{"formula": "Hf2ZrTaSi4 (hafnium zirconium tantalum silicide)", "sg": "Pmmm", "case": "pressure: 12 GPa", "xc": "PBEsol", "N(E) within ~0.2 eV of E_F [states/eV per atom]": 0.492}
{"formula": "C1 Si1 Ta2", "sg": "R-3m", "xc": "r2SCAN+rVV10", "N(E) within ~0.2 eV of E_F [states/eV per atom]": 0.640, "mean carrier speed at the Fermi energy [10⁵ m/s]": 5.280}
{"formula": "TiTaC2 (titanium tantalum carbide)", "sg": "P4/mmm", "case": "+2% [100] uniaxial strain, lateral dimensions fixed", "xc": "MACE-MPA-0 (machine-learned potential)", "remark": "without LO-TO splitting", "highest optical phonon frequency at Γ [1/cm]": 576}
{"formula": "Ag2InSn intermetallic", "sg": "P4/mmm", "case": "+1% equibiaxial strain in (001)", "xc": "PBEsol", "length of lattice vector a [Å]": 4.426, "lattice constant c [Å]": 4.201, "ρ [g cm⁻³]": 9.062, "average distance from each atom to its closest neighbor [Å]": 3.051, "shortest Ag–neighbor distance in the first coordination shell [Å]": 3.051, "maximum first-shell Ag–neighbour separation r_max [Å]": 3.130}
{"formula": "FeRu intermetallic", "sg": "Pm-3m", "xc": "LDA", "remark": "not the ground state", "ΔH_f [eV atom⁻¹]": 0.24}
{"formula": "Ba3Sn2TiO9 (barium tin titanium oxide)", "sg": "P4/mmm", "case": "+1.6% equibiaxial strain in (100)", "xc": "PBEsol", "mean atomic volume [Å³ per atom]": 13.8}
{"formula": "C15 TaV2", "xc": "PET-OMAD-S (machine-learned potential)", "mean atomic volume [Å³ per atom]": 14.6, "lab value": "volume 15.29 Å³/atom (diffraction)"}
{"formula": "O6 Sc2 Si1 Zn1", "sg": "P2_1/c", "xc": "HSEsol", "calculated E_g^dir [eV]": 6.280}